crystal; symmetry; theory; volume [A^3/atom]; measured
Be4B; P4/nmm; r2SCANh; 7.8; volume 8.00 Å³/atom (diffraction)